{"formula": "MoS₂Se₂W", "sg": "Cm, #8", "xc": "PBE+D3(BJ)", "unit-cell edge length a [angstrom]": 12.55, "b [angstrom]": 3.217, "unit cell dimension c [angstrom]": 11.13, "volumetric mass density [g cm⁻³]": 7.498, "mean nearest-neighbor separation [angstrom]": 2.443, "lattice angle β of the conventional cell [deg]": 98.66}
{"formula": "BiTe", "sg": "P-3m1", "case": "-3% biaxial strain in the (0001) plane", "xc": "PBE+D3(BJ)", "unit-cell edge length a [angstrom]": 4.286, "unit cell dimension c [angstrom]": 24.59, "volumetric mass density [g cm⁻³]": 8.572, "mean nearest-neighbor separation [angstrom]": 3.073, "minimum first-shell distance around Te [angstrom]": 3.046, "longest Te bond length in the first coordination shell [angstrom]": 3.491, "experiment": "unstrained BiTe (P-3m1): a = 6.47 Å (298 K); unstrained BiTe (tsumoite, P-3m1): density = 8.23 g/cm³ (calculated from X-ray cell)"}
{"formula": "B20 NiSi", "xc": "GGA-PBE", "unit-cell edge length a [angstrom]": 4.518, "volumetric mass density [g cm⁻³]": 6.249, "mean nearest-neighbor separation [angstrom]": 2.365, "minimum first-shell distance around Ni [angstrom]": 2.365, "longest Ni bond length in the first coordination shell [angstrom]": 2.450, "experiment": "NiSi (orthorhombic, Pnma): density = 5.92 g/cm³ (theoretical density)"}
{"formula": "NaSb", "sg": "P2₁/c, #14", "case": "uniaxial strain ε = +3% along [100]", "xc": "GGA-PBE", "unit-cell edge length a [angstrom]": 7.001, "b [angstrom]": 6.364, "unit cell dimension c [angstrom]": 12.59, "volumetric mass density [g cm⁻³]": 3.917, "mean nearest-neighbor separation [angstrom]": 3.079, "minimum first-shell distance around Sb [angstrom]": 2.894, "experiment": "NaSb (P21/c): a = 6.8, b = 6.34, c = 12.48 Å (experimental cell quoted from Crystal Structures 1, on the paper's own axes); unstrained NaSb (P21/c): density = 4.03 g/cm³ (X-ray)"}
{"formula": "Ge₃HfN₈SiSn", "sg": "Pm, #6", "xc": "GGA-PBE", "unit-cell edge length a [angstrom]": 8.174, "b [angstrom]": 3.194, "unit cell dimension c [angstrom]": 8.414, "volumetric mass density [g cm⁻³]": 5.654, "mean nearest-neighbor separation [angstrom]": 1.863, "lattice angle β of the conventional cell [deg]": 118.8}
{"formula": "BaNO₂Ta", "sg": "P4/mmm, #123", "xc": "r²SCAN", "unit-cell edge length a [angstrom]": 4.104, "unit cell dimension c [angstrom]": 4.107, "volumetric mass density [g cm⁻³]": 8.742, "mean nearest-neighbor separation [angstrom]": 2.223}
{"formula": "Ca3Mn2O7", "sg": "Cmcm", "case": "-2.4% uniaxial strain along [001]", "xc": "GGA-PBE", "unit-cell edge length a [angstrom]": 19.25, "b [angstrom]": 5.429, "unit cell dimension c [angstrom]": 5.163, "volumetric mass density [g cm⁻³]": 4.211, "mean nearest-neighbor separation [angstrom]": 2.004, "minimum first-shell distance around Ca [angstrom]": 2.305, "experiment": "Ca3Mn2O7 (Cmcm): a = 19.37, b = 5.27, c = 5.27 Å (diffraction, on the paper's own axes)"}
{"formula": "CNNbTa", "sg": "Pmm2, #25", "xc": "GGA-PBEsol", "unit-cell edge length a [angstrom]": 2.852, "b [angstrom]": 2.976, "unit cell dimension c [angstrom]": 5.160, "volumetric mass density [g cm⁻³]": 11.37, "mean nearest-neighbor separation [angstrom]": 2.219, "minimum first-shell distance around N [angstrom]": 2.226}
{"formula": "GaLi₄Mn₃O₈", "sg": "C2, #5", "xc": "PBE+U", "unit-cell edge length a [angstrom]": 10.63, "b [angstrom]": 5.858, "unit cell dimension c [angstrom]": 5.290, "lattice angle β of the conventional cell [deg]": 113.0}
{"formula": "As₂Cl₂PtZr", "sg": "P2/m, #10", "xc": "GGA-PBE", "unit-cell edge length a [angstrom]": 6.205, "b [angstrom]": 3.953, "unit cell dimension c [angstrom]": 6.319, "volumetric mass density [g cm⁻³]": 6.144, "mean nearest-neighbor separation [angstrom]": 2.510, "lattice angle β of the conventional cell [deg]": 117.8}
{"formula": "Se₂TaTe₂W", "sg": "P3m1, #156", "case": "biaxially strained by +2% in the (0001) plane", "xc": "rev-vdW-DF2", "unit-cell edge length a [angstrom]": 3.557, "unit cell dimension c [angstrom]": 13.42, "volumetric mass density [g cm⁻³]": 8.782, "mean nearest-neighbor separation [angstrom]": 2.658, "minimum first-shell distance around W [angstrom]": 2.591, "longest W bond length in the first coordination shell [angstrom]": 2.751}
{"formula": "SSiZr", "sg": "P4/nmm, #129", "case": "biaxially strained by +1.2% in the (001) plane", "xc": "GGA-PBEsol", "unit-cell edge length a [angstrom]": 3.565, "unit cell dimension c [angstrom]": 7.944, "volumetric mass density [g cm⁻³]": 4.979, "mean nearest-neighbor separation [angstrom]": 2.613, "minimum first-shell distance around Si [angstrom]": 2.521, "longest Si bond length in the first coordination shell [angstrom]": 2.804, "experiment": "unstrained SSiZr (PbFCl type, P4/nmm): a = 3.55, c = 8.07 Å (X-ray diffraction); unstrained SSiZr (tetragonal, P4/nmm): density = 4.96 g/cm³ (calculated from X-ray cell)"}
{"formula": "Al₂GaInO₆", "sg": "R3, #146", "case": "R3 chemical order, 25% hetero-pairs", "xc": "r²SCAN", "unit-cell edge length a [angstrom]": 4.997, "unit cell dimension c [angstrom]": 13.56, "volumetric mass density [g cm⁻³]": 5.682, "mean nearest-neighbor separation [angstrom]": 1.908}
{"formula": "MnCu2", "sg": "Pnma", "case": "+4.5% uniaxial strain along [100]", "xc": "GGA-PBE", "unit-cell edge length a [angstrom]": 5.458, "b [angstrom]": 3.515, "unit cell dimension c [angstrom]": 7.953, "volumetric mass density [g cm⁻³]": 7.923, "mean nearest-neighbor separation [angstrom]": 2.548, "minimum first-shell distance around Mn [angstrom]": 2.516}
{"formula": "MgHg3Ge2Se8", "sg": "C2", "case": "+0.8% biaxial strain in the (001) plane", "xc": "GGA-PBE", "unit-cell edge length a [angstrom]": 8.295, "b [angstrom]": 11.63, "unit cell dimension c [angstrom]": 8.205, "volumetric mass density [g cm⁻³]": 5.885, "mean nearest-neighbor separation [angstrom]": 2.495, "minimum first-shell distance around Mg [angstrom]": 2.627}
{"formula": "BC₂Zr₃", "sg": "I4/mmm, #139", "case": "at 16 gigapascals", "xc": "GGA-PBE", "unit-cell edge length a [angstrom]": 3.296, "unit cell dimension c [angstrom]": 13.96, "volumetric mass density [g cm⁻³]": 6.757, "mean nearest-neighbor separation [angstrom]": 2.291, "mean distance between the zirconium site and the 6 closest atoms [angstrom]": 2.329}
{"formula": "AlB₅N₃P₃", "sg": "Amm2, #38", "case": "at 1.5 gigapascals", "xc": "PBE+D3(BJ)", "unit-cell edge length a [angstrom]": 6.106, "b [angstrom]": 2.781, "unit cell dimension c [angstrom]": 16.10, "volumetric mass density [g cm⁻³]": 2.624, "mean nearest-neighbor separation [angstrom]": 1.613, "minimum first-shell distance around P [angstrom]": 1.757}
{"formula": "zeta-Fe2N-type CW₂", "case": "uniaxial strain ε = +0.8% along [001]", "xc": "GGA-PBEsol", "unit-cell edge length a [angstrom]": 4.697, "b [angstrom]": 6.035, "unit cell dimension c [angstrom]": 5.224, "volumetric mass density [g cm⁻³]": 17.03, "mean nearest-neighbor separation [angstrom]": 2.100, "minimum first-shell distance around W [angstrom]": 2.100, "experiment": "CW2 (Pbcn): a = 4.719, b = 6.017, c = 5.181 Å (single crystal, single-crystal X-ray diffraction, on the paper's own axes); unstrained CW2 (close-packed hexagonal, P63/mmc): density = 17.2 g/cm³"}
{"formula": "elpasolite Cl₆Cs₂LiY", "sg": "Fm3̄m, #225", "xc": "GGA-PBE", "unit-cell edge length a [angstrom]": 10.61, "volumetric mass density [g cm⁻³]": 3.191, "mean nearest-neighbor separation [angstrom]": 2.869, "minimum first-shell distance around Y [angstrom]": 2.646, "longest Y bond length in the first coordination shell [angstrom]": 2.646, "experiment": "a = 10.479 Å (elpasolite (cubic K2NaAlF6 type), powder X-ray diffraction), density = 3.31 g/cm³"}
{"formula": "β-GaSe", "case": "biaxially strained by +0.8% in the (0001) plane", "xc": "PBE+D3(BJ)", "unit-cell edge length a [angstrom]": 3.800, "unit cell dimension c [angstrom]": 15.87, "volumetric mass density [g cm⁻³]": 4.976, "mean nearest-neighbor separation [angstrom]": 2.465, "minimum first-shell distance around Ga [angstrom]": 2.445, "longest Ga bond length in the first coordination shell [angstrom]": 2.485, "experiment": "unstrained GaSe (P63/mmc): a = 3.749, c = 15.907 Å; unstrained GaSe (hexagonal, P63/mmc): density = 5.03 g/cm³"}
{"formula": "Mo₃S₈W", "sg": "Pmm2, #25", "xc": "PBE+D3(BJ)", "unit-cell edge length a [angstrom]": 3.150, "b [angstrom]": 12.09, "unit cell dimension c [angstrom]": 5.456, "volumetric mass density [g cm⁻³]": 5.822, "mean nearest-neighbor separation [angstrom]": 2.400, "minimum first-shell distance around W [angstrom]": 2.399}
{"formula": "Hf₂Se₄Te₂Zr", "sg": "C2/m, #12", "case": "biaxially strained by +3% in the (100) plane", "xc": "PBE+D3(BJ)", "unit-cell edge length a [angstrom]": 14.23, "b [angstrom]": 3.882, "unit cell dimension c [angstrom]": 9.274, "volumetric mass density [g cm⁻³]": 6.921, "mean nearest-neighbor separation [angstrom]": 2.715, "minimum first-shell distance around Se [angstrom]": 2.658}
{"formula": "Fe4GaAlB4", "sg": "Cmmm", "case": "no spin", "xc": "GGA-PBE", "unit-cell edge length a [angstrom]": 2.949, "b [angstrom]": 11.40, "unit cell dimension c [angstrom]": 5.389, "volumetric mass density [g cm⁻³]": 6.659, "mean nearest-neighbor separation [angstrom]": 2.021}
{"formula": "Co₆NiRu", "sg": "Pm, #6", "xc": "GGA-PBEsol", "unit-cell edge length a [angstrom]": 4.315, "b [angstrom]": 2.480, "unit cell dimension c [angstrom]": 8.210, "volumetric mass density [g cm⁻³]": 9.851, "mean nearest-neighbor separation [angstrom]": 2.444, "lattice angle β of the conventional cell [deg]": 99.98}